Computed values

Crystal, Space group, Case, Functional, Remark, Result, experiment
rhombohedral PbBrI, "R-3m, No. 166", at p = 1 GPa, DFT-LDA, -, min. optical phonon freq. at Γ (imag. as negative) 23.02 cm⁻¹, -
tetragonal Sn2Cd3SeTe4, "I4mm, No. 107", lattice parameters set to Pb3Sn2SeTe4 values, r2SCAN meta-GGA, "doubtful: a control may not isolate what it is meant to, or may not be quite as described", min. optical phonon freq. at Γ (imag. as negative) -75.75 cm⁻¹, -
LaAuSe2, Pnnm, -1.5% biaxial strain in the (010) plane, optB88-vdW, -, atomic volume 28 Å^3/atom, -
tetragonal AuV, "P4/nmm, No. 129", at p = 16 GPa, DFT (PBEsol), -, atomic volume 14 Å^3/atom, -
hexagonal Zn2Ni3Y, "P6/mmm, No. 191", lattice parameters set to YNi3Cu2 values, HISS, -, density of states within about 0.2 eV of the Fermi energy 0.375 states/eV per atom; maximum atom-resolved spin moment 0.020 μB, -
tetragonal ZnCa2O2ClBr, "I4mm, No. 107", -, GAM, -, atomic volume 19 Å^3/atom, -
tetragonal Sn2NiOsNb2, "I-42d, No. 122", -, TPSSh, -, calculated bandgap 0.6 eV, -
NiAs-type MgTe, P63/mmc, -, DFT-LDA, -, atomic volume 25 Å^3/atom, MgTe (P63mc): volume 32.42 Å³/atom (diffraction)
tetragonal Ir6RuZr, "P4/mmm, No. 123", -, OFR2, -, formation energy from the elements -0.3 eV/atom, -
rhombohedral Al8PAs3Sb4, "R3m, No. 160", -, DFT (PBEsol), -, formation energy from the elements -0.2 eV/atom, -
rhombohedral BiNa2KBr6, "R3, No. 146", -, HSE06 hybrid DFT, -, calculated bandgap 4.5 eV, -
MoRu7, P-6m2, -, SevenNet-0 (machine-learned potential), without LO-TO splitting, highest Γ-point phonon frequency 247 cm⁻¹, -
V2Pt3Zn, P4/mmm, -, AM05, -, density of states within about 0.4 eV of the Fermi energy 0.693 states/eV per atom, -
CdAlAsSe, R3m, "-3% biaxial strain in the (0001) plane, other dimensions held", r2SCAN meta-GGA, -, E_strained − E_unstrained 22.77 meV per atom; mean in-plane stress σ_∥ (positive = tensile) -4.945 GPa, -
InAlWO6, P-31c, +3% biaxial strain in the (0001) plane, r2SCAN meta-GGA, without LO-TO splitting, highest Γ-point phonon frequency 798 cm⁻¹, -
trigonal Hf2As2Se, "P-3m1, No. 164", -, DFT (PBEsol), -, atomic volume 21 Å^3/atom, -
orthorhombic AlGaMn4, "Cmmm, No. 65", -2.4% biaxial strain parallel to (001), PET-OMat-S (machine-learned potential), -, E_strained − E_unstrained 17.08 meV per atom; mean in-plane stress σ_∥ (positive = tensile) -10.58 GPa, -
rhombohedral MgGe2, "R-3m, No. 166", -, r2SCAN meta-GGA, without LO-TO splitting, highest Γ-point phonon frequency 252 cm⁻¹, -
tetragonal AgCu3Cl4, "I-42m, No. 121", -, HISS, -, calculated bandgap 2.9 eV, -
MgBiSbF12, P1, +1.5% biaxial strain in the (001) plane, HSE12, -, calculated bandgap 5.6 eV, -
Sc6Sb2PS3, C2/m, -, PET-OMAD-S (machine-learned potential), -, formation energy from the elements -1.6 eV/atom, -
tetragonal Ag4ZrMg3, "P4/mmm, No. 123", -, DFT (PBEsol), -, electrical resistivity at 300 K 26 micro-ohm cm, -
monoclinic Zn2Mg3O5, "C2/m, No. 12", -0.75% biaxial strain parallel to (010), MACE-MPA-0 (machine-learned potential), without LO-TO splitting, highest Γ-point phonon frequency 529 cm⁻¹, -
NbVAl6, P4/mmm, -, DFT (PBEsol), -, min. optical phonon freq. at Γ (imag. as negative) 157.2 cm⁻¹, -